chalcopyrite-type CuPN₂ (under biaxial strain of +1.2% in the (001) plane) was studied in HSE06, where its threshold energy for strong absorption (10 per micrometer) equals 4.822 eV, its 589 nm reflectivity equals 14.63 %, its n at 589 nm equals 2.239, its absorption index k at 589 nm equals 0.000, its n at 193 nm equals 2.581 and its absorption index k at 193 nm equals 0.794.
Na2LiCu3C6 (space group R32) was studied in HSE06, where its threshold energy for strong absorption (10 per micrometer) equals 3.429 eV, its 589 nm reflectivity equals 9.666 %, its n at 589 nm equals 1.902, its absorption index k at 589 nm equals 0.000, its n at 193 nm equals 1.408 and its absorption index k at 193 nm equals 0.884.
Within HSE12, MgGa2Te4 (space group C2) is found to have a threshold energy for strong absorption (10 per micrometer) of 2.913 eV, a 589 nm reflectivity of 24.82 %, a n at 589 nm of 2.985, an absorption index k at 589 nm of 0.000, a n at 193 nm of 2.016 and an absorption index k at 193 nm of 2.495.
Within PBEsol, Ga2SiO5 (space group Cmcm) is found to have a threshold energy for strong absorption (10 per micrometer) of 4.753 eV, a 589 nm reflectivity of 10.65 %, a n at 589 nm of 1.969, an absorption index k at 589 nm of 0.000, a n at 193 nm of 2.260 and an absorption index k at 193 nm of 0.437.
Within B3PW91, the zinc cadmium tantalum nitride ZnCdTaN₃ (space group Cm, #8) is found to have a threshold energy for strong absorption (10 per micrometer) of 4.274 eV, a 589 nm reflectivity of 18.06 %, a n at 589 nm of 2.478, an absorption index k at 589 nm of 0.000, a n at 193 nm of 2.693 and an absorption index k at 193 nm of 1.375.
the francium lithium mercury selenide FrLiHgSe₂ (space group I4̄m2, #119) was studied in HSE06, where its threshold energy for strong absorption (10 per micrometer) equals 2.864 eV, its 589 nm reflectivity equals 19.97 %, its n at 589 nm equals 2.583, its absorption index k at 589 nm equals 0.271, its n at 193 nm equals 2.235 and its absorption index k at 193 nm equals 1.653.
K2NiF4-type dibarium stannate (+2% axial strain in the [110] direction) was studied in HSE06, where its threshold energy for strong absorption (10 per micrometer) equals 5.252 eV, its 589 nm reflectivity equals 9.972 %, its n at 589 nm equals 1.923, its absorption index k at 589 nm equals 0.000, its n at 193 nm equals 2.341 and its absorption index k at 193 nm equals 0.363.
Within r2SCAN, LuZrNO2 (space group Imma) is found to have a threshold energy for strong absorption (10 per micrometer) of 2.993 eV, a 589 nm reflectivity of 21.38 %, a n at 589 nm of 2.718, an absorption index k at 589 nm of 0.070, a n at 193 nm of 2.321 and an absorption index k at 193 nm of 1.091.
LiRbGeF₆ (space group P312, #149) (under biaxial strain of +1% in the (112̄0) plane) was studied in PBEsol0, where its threshold energy for strong absorption (10 per micrometer) equals 10.04 eV, its 589 nm reflectivity equals 2.072 %, its n at 589 nm equals 1.336, its absorption index k at 589 nm equals 0.000, its n at 193 nm equals 1.382 and its absorption index k at 193 nm equals 0.000.
the zinc platinum oxide ZnPtO₃ (space group Cmmm, #65) was studied in r2SCAN-L, where its threshold energy for strong absorption (10 per micrometer) equals 2.266 eV, its 589 nm reflectivity equals 28.69 %, its n at 589 nm equals 3.272, its absorption index k at 589 nm equals 0.326, its n at 193 nm equals 1.734 and its absorption index k at 193 nm equals 1.652.
Within DD-r2SCANH, the magnesium lanthanum hafnium oxide MgLa₂HfO₆ (space group R3, #146) is found to have a threshold energy for strong absorption (10 per micrometer) of 7.483 eV, a 589 nm reflectivity of 11.49 %, a n at 589 nm of 2.026, an absorption index k at 589 nm of 0.000, a n at 193 nm of 2.422 and an absorption index k at 193 nm of 0.000.
Within PBEsol, γ-TeO2 (space group P212121) (+2% uniaxial strain along [001], other dimensions held) is found to have a threshold energy for strong absorption (10 per micrometer) of 3.272 eV, a 589 nm reflectivity of 19.82 %, a n at 589 nm of 2.605, an absorption index k at 589 nm of 0.000, a n at 193 nm of 1.984 and an absorption index k at 193 nm of 1.647. Measurements on unstrained TeO2 (P41212) find a refractive index of 2.35.
Within SCAN, the yttrium lutetium lanthanum oxide YLuLa₂O₆ (space group P3̄m1, #164) is found to have a threshold energy for strong absorption (10 per micrometer) of 4.768 eV, a 589 nm reflectivity of 12.80 %, a n at 589 nm of 2.114, an absorption index k at 589 nm of 0.000, a n at 193 nm of 2.787 and an absorption index k at 193 nm of 1.002.
ordered Hf₀.₂₅Zr₀.₂₅Ti₀.₅O₂ (space group P4̄2m, #111) was studied in mBJ, where its threshold energy for strong absorption (10 per micrometer) equals 3.759 eV, its 589 nm reflectivity equals 17.50 %, its n at 589 nm equals 2.438, its absorption index k at 589 nm equals 0.000, its n at 193 nm equals 2.398 and its absorption index k at 193 nm equals 1.284.
Within SCAN0, Ga₂SiSe (space group I4̄2d, #122) (under +1.5% shear between [100] and [001]) is found to have a threshold energy for strong absorption (10 per micrometer) of 3.106 eV, a 589 nm reflectivity of 28.44 %, a n at 589 nm of 3.285, an absorption index k at 589 nm of 0.000, a n at 193 nm of 2.262 and an absorption index k at 193 nm of 2.880.
SbScO₃ (space group R3m, #160) was studied in DSH, where its threshold energy for strong absorption (10 per micrometer) equals 5.584 eV, its 589 nm reflectivity equals 11.45 %, its n at 589 nm equals 2.023, its absorption index k at 589 nm equals 0.000, its n at 193 nm equals 2.655 and its absorption index k at 193 nm equals 0.644.
As₄Se₂S₃ (space group C2/c, #15) (-3.6% axial strain in the [100] direction) was studied in revPBE0, where its threshold energy for strong absorption (10 per micrometer) equals 2.732 eV, its 589 nm reflectivity equals 27.80 %, its n at 589 nm equals 3.231, its n at 193 nm equals 2.256 and its absorption index k at 193 nm equals 1.794.
ordered Be₃Cd₀.₅Hg₀.₅S₄ (space group F4̄3m, #216) was studied in SCAN, where its threshold energy for strong absorption (10 per micrometer) equals 3.786 eV, its 589 nm reflectivity equals 18.67 %, its n at 589 nm equals 2.522, its absorption index k at 589 nm equals 0.000, its n at 193 nm equals 3.540 and its absorption index k at 193 nm equals 1.311.
mercuric cyanamide (HgCN₂) (space group P2₁/c, #14) (-1.5% biaxial strain in (001), no Poisson relaxation) was studied in r2SCAN+rVV10, where its threshold energy for strong absorption (10 per micrometer) equals 3.166 eV, its 589 nm reflectivity equals 17.30 %, its n at 589 nm equals 2.424, its absorption index k at 589 nm equals 0.000, its n at 193 nm equals 2.036 and its absorption index k at 193 nm equals 1.237.
Within r2SCAN+rVV10, molybdenum(IV) telluride (MoTe₂) (space group P6̄m2, #187) (under 2 GPa) is found to have a threshold energy for strong absorption (10 per micrometer) of 1.417 eV, a 589 nm reflectivity of 43.35 %, an absorption index k at 589 nm of 1.677, a n at 193 nm of 1.389 and an absorption index k at 193 nm of 1.771. As measured, MoTe2 (2H, P63/mmc) at ambient pressure has a refractive index of 3.3 (at 1550 nm, along c, spectroscopic ellipsometry).
alpha-carbon monoxide (space group P2₁3, #198) (-3.6% axial strain in the [001] direction) was studied in r2SCAN+D3(BJ), where its threshold energy for strong absorption (10 per micrometer) equals 6.393 eV, its 589 nm reflectivity equals 3.131 %, its n at 589 nm equals 1.430, its absorption index k at 589 nm equals 0.000, its n at 193 nm equals 1.900 and its absorption index k at 193 nm equals 0.173. In the lab, CO (P213) shows a refractive index of 1.3 (film, at 632.8 nm, 20 K, laser interferometry).
Within PBEsol, Al₅InP₂As₄ (space group P3m1, #156) (-1.5% biaxial strain in (0001), no Poisson relaxation) is found to have a threshold energy for strong absorption (10 per micrometer) of 2.576 eV, a 589 nm reflectivity of 33.18 %, a n at 589 nm of 3.714, an absorption index k at 589 nm of 0.094, a n at 193 nm of 1.229 and an absorption index k at 193 nm of 2.669.
Within HSE06, Rb2PbCd2Se4 (space group C2/m) (at 4 GPa) is found to have a threshold energy for strong absorption (10 per micrometer) of 3.231 eV, a 589 nm reflectivity of 21.52 %, a n at 589 nm of 2.731, an absorption index k at 589 nm of 0.000, a n at 193 nm of 1.862 and an absorption index k at 193 nm of 1.617.
Within r2SCANh, the zinc mercury telluride Zn₅HgTe₆ (space group P1, #1) is found to have a threshold energy for strong absorption (10 per micrometer) of 2.277 eV, a 589 nm reflectivity of 36.45 %, a n at 589 nm of 4.033, an absorption index k at 589 nm of 0.227, a n at 193 nm of 1.467 and an absorption index k at 193 nm of 2.386.